First-principles data

Zr4PbC3 (P6_3/mmc); r2SCAN; bulk modulus: 163 GPa
Ta9C10 (P4/m); a learned potential, on a structure that the potential relaxed and DFT didn't; MLIP-relaxed volume (no DFT relaxation): 11.44 Å³/atom; MLFF formation energy E_form of the MLFF-optimised structure without DFT re-optimisation: -0.541 eV atom⁻¹; MLIP energy above competing phases (MLIP-relaxed structure, no DFT relaxation): 157 meV/atom
In2GaO4(OH) (Pmn2_1); r2SCAN, with faces that a learned potential relaxed and DFT didn't; E_f (5 nm NP, from slabs relaxed by MLIP, not DFT): -1.654 eV atom⁻¹
BaCuSi(110) slab (P2_13); PBEsol; surface formation energy: 0.78 J m⁻²
BaB2C5 (Amm2); r2SCAN+rVV10; formation energy: -0.24 eV atom⁻¹
Mg5InAl9Te20 (P1); r2SCAN+rVV10; bulk modulus: 32 GPa
alpha-beryllium nitride; r2SCAN; calculated smallest direct band-gap energy Eg,dir: 3.99 eV; vs experiment: Be3N2 (Ia-3): band gap 3.8 eV (film, ellipsometry)
La3Nd2Ge3 (P63/mcm); r2SCAN (remark: 4f moments left out); largest atom-resolved magnetic moment: 0.25 μB; μ_0M_s: 0.13 T; modulus of the electron spin polarization P(EF): 36 %; E(lowest non-FM order) − E(FM): 8 meV per magnetic atom
V5B6 (I4_1/amd), isolated Cu impurity; r2SCAN; solution energy of Cu: 2.02 eV; solution energy of Cu referenced to its chemical potential at saturation: 2.02 eV; lattice volume change per dissolved copper atom: 0.2 Å^3
Ta2N (P-31m); r2SCAN; mass per unit volume: 15.67 g/cm3; energy above the convex hull of competing phases: -108 meV/atom; cohesive energy: 7.94 eV atom⁻¹; Fermi-level density of states: 0.29 per eV per atom; vs experiment: Ta2N (P63/mmc): cohesive energy 7.98 eV per atom (atomization enthalpy at 298 K, thermochemical cycle); Ta2N (hexagonal): density 15.8 g/cm³
AgZn2AlTe4 (I-42m); r2SCAN+rVV10; atomic volume: 29.2 Å³/atom
Na2Sn(PO4)2(0001) slab (P-3); r2SCAN; E_vac − E_VBM: 6.86 eV